monoclinic Ag₂CdGeSe₂Te₂ [C2], uniaxial [010] strain of +1% | r2SCAN | strain energy 0.223 meV/atom | axial stress under uniaxial loading (tensile positive) 0.249 GPa
tetragonal NbIr₂ [I4/mmm] | HSE06 (remark: doubtful: it relaxed to a cell whose proportions differ from the given one's by over 8%) | lowest zone-center optical phonon frequency (negative if imaginary) 54.63 1/cm
hexagonal SrZnOTe [P6₃mc], (10-10) in-plane biaxial strain of -1.5% | r2SCAN | c-axis length 12.19 Å | density 5.354 g/cm3 | mean nearest-neighbour (NN) spacing 2.221 Å | shortest Sr–X distance (X in the first shell) 2.469 Å | longest Sr–X distance (X = first-shell neighbor) 2.486 Å | perpendicular strain ε⊥ along the (10-10) normal 1.075 %
tetragonal Cs₂HgGeSe₄ [I-42m] | PBEsol | low-frequency dielectric constant 10.0
tetragonal LiCu₂BiS₄ [I-42m], (001) in-plane biaxial strain of -0.75% | PBEsol | V/N 20.3 A^3/atom
2H-WTe2 [P63/mmc], +1.6% biaxial strain in the (0001) plane | r2SCAN+rVV10 | V/N 26.3 A^3/atom
rhombohedral BaNiGa₂ [R-3m] | rev-vdW-DF2 | density of states within about 0.2 eV of the Fermi energy 0.763 states/eV per atom | average Fermi velocity 4.306 10⁵ m/s
trigonal Sn₂GeSi₉ [P3m1] | LDA | E_form 0.11 eV/atom
tetragonal Pb₂TiNbO₆ [P4/mmm], (001) in-plane biaxial strain of +1% | r2SCAN+rVV10+SOC | V/N 12.9 A^3/atom
monoclinic Zn₂Si₂P₃As [C2] | r2SCAN+D4 (remark: doubtful: it includes the strain energy of another functional's geometry) | E_form -0.37 eV/atom
hexagonal HfTiCSb [P-6m2] | HSE06 | V/N 15.9 A^3/atom
tetragonal ordered Sc₀.₅In₀.₅N [I4₁/amd] | r2SCAN (remark: without LO-TO splitting) | ω_max(Γ) 522 1/cm
MoSiB4 [P6/mmm] | PBEsol (remark: without LO-TO splitting) | ω_max(Γ) 835 1/cm
hexagonal CsTlY₂Se₄ [P-6m2] | HSE06 | computed lowest direct band-gap energy E_dir 3.071 eV | mh* (harmonic average over directions) 0.665 m_0
trigonal TiMoP₂ [P-3m1] | PBEsol | E_form -0.97 eV/atom
Cd3ZnS3Te [R3m] | PBEsol (remark: without LO-TO splitting) | ω_max(Γ) 274 1/cm
rhombohedral ordered Ba₀.₅Sr₀.₅Te [R-3m], uniaxial [11-20] strain of -1.5% | HSE06 | computed VBM–CBM gap 2.31 eV
tetragonal Pd₅Al [P4/mmm] | r2SCAN | ρab (phonon-limited, 300 K) 9.940 μΩ cm | c-axis resistivity due to electron-phonon scattering at 300 K 13.53 μΩ cm | electron-phonon coupling strength λ 0.359 | mean free path le of conduction electrons at 300 K 12.27 nm
SnS2 [R-3m], +0.8% biaxial strain in the (0001) plane | HSE06+D3(BJ) | computed lowest direct band-gap energy E_dir 2.520 eV | strain energy 1.473 meV/atom | avg. in-plane stress (+ = tension) 1.332 GPa [measured: unstrained SnS2 (CdI2 type, P-3m1): smallest direct gap 2.88 eV (single crystal, forbidden direct transitions, optical absorption)]
tetragonal Sc₃Pt₂Mg [P4/mmm] | r2SCAN | E_form -0.93 eV/atom
InScMo2O8 [P-3m1] | BLYP | E_form -2.46 eV/atom
cubic ScTiCo₄ [F-43m] | WC | computed VBM–CBM gap 0.00 eV
orthorhombic LaInSe₃ [Pnma], fixed LaLuSe₃ cell | HSE06 | computed VBM–CBM gap 1.63 eV
tetragonal LaPt₃P [P4mm] | HSE06 | C33 278.2 GPa | C44 73.68 GPa | νH 0.329 | longitudinal wave velocity of the polycrystalline aggregate 4.293 km/s | polycrystalline transverse sound velocity 2.166 km/s | θD from elastic constants 274.9 K [measured: LaPt3P (tetragonal antiperovskite, P4/nmm): Debye temperature 218 K (ceramic, calorimetric, specific heat)]